First-principles data

Formula, Symmetry, Case, experiment, Theory, Remark, Result
K2SeO3, P-3m1, -, -, LDA, -, mean electronic dielectric constant ε∞ 2.655; long-wavelength index of refraction (isotropic average) 1.629; optical birefringence (extraordinary minus ordinary) -0.054
Mg3ZnSi2O8, R-3m, -, -, v2-sregTM, -, calculated minimum vertical band gap 4.008 eV
C2F6O3, P-1, -, -, r2SCAN+rVV10, -, calculated electronic band gap 5.47 eV
TlGa4AlP6, P3m1, -, -, r2SCAN, -, electron effective mass 0.28 m0
Sn3PbGe4Si4, P1, -, -, WC, doubtful: it includes the strain energy of another functional's geometry, formation energy from the elements 0.12 eV/atom
Al2SiSe, I-42d, fixed Al2SiTe cell, -, PBEsol, -, calculated electronic band gap 1.19 eV
HfSi5C4Ge2, P3m1, -, -, PET-MAD-S 1.6 (machine-learned potential), -, volume 14.2 A^3/atom
In4NAs3, Amm2, -2.25% (001) biaxial strain, -, PBEsol, -, mean density of states in a window of roughly ±0.2 eV centred on EF 0.150 states/eV per atom; strain energy per atom 5.179 meV atom⁻¹; mean in-plane stress σ∥ (positive = tensile) -1.566 GPa
NaInGeF6, P312, -, -, LDA, doubtful: it includes the strain energy of another functional's geometry, formation energy from the elements -2.56 eV/atom
La2Cu2Zn, Immm, -, -, PBEsol, -, formation energy from the elements -0.20 eV/atom
LuNiSiN, P4/nmm, -, -, r2SCAN, -, K0 170 GPa
ScSn2NbO6, Amm2, -, -, LAK, -, calculated minimum vertical band gap 2.749 eV
manganese telluride, P4_2/mnm, -, "MnTe (F-43m): highest zone-centre phonon = 190 cm⁻¹ (film, 17 K, Raman scattering)", SevenNet-0 (machine-learned potential), not the ground state; without LO-TO splitting, highest-frequency Γ mode without LO–TO splitting 181 cm^-1
mercury selenide, C2, -, HgSe (F-43m): band gap = 0.0 eV (zero-gap material), SCAN+rVV10, -, calculated electronic band gap 1.29 eV
MgHgS2, I-42d, -, -, PBEsol, -, calculated electronic band gap 1.24 eV
zircon-type lutetium orthovanadate, -, -, -, HSE06+BSE, doubtful, binding energy of the lowest zero-momentum exciton 1.039 eV; n(589 nm) with excitonic effects 2.198
Ag2InGaSe2Te2, C2, -, -, HSE06, -, formation energy from the elements -0.47 eV/atom
half-Heusler YPdSb, -, -3.6% (001) biaxial strain, -, HSE06, -, calculated electronic band gap 0.30 eV
Ba2V2Se2OF2, I4/mmm, -1.5% [100] uniaxial strain, -, HSE06, not the ground state, magnetic moment per atom 0.67 Bohr magnetons per atom
Rh3In, Pm-3m, -, -, rev-vdW-DF2, without LO-TO splitting, highest-frequency Γ mode without LO–TO splitting 219 cm^-1
RbKBr2F2, Cmcm, +3% (100) biaxial strain, -, PBEsol+D3(BJ), -, calculated minimum vertical band gap 1.864 eV
Ti3Co2In3, P-62m, -, -, r2SCAN, -, lowest q = 0 optical phonon frequency ν_opt (minus sign if imaginary) 90.41 cm^-1
SrCa2Bi2, P-3m1, -, -, r2SCAN+SOC, -, volume 38.1 A^3/atom
TaAsP, P4/nmm, -, -, PET-OMat-S (machine-learned potential), without LO-TO splitting, highest-frequency Γ mode without LO–TO splitting 330 cm^-1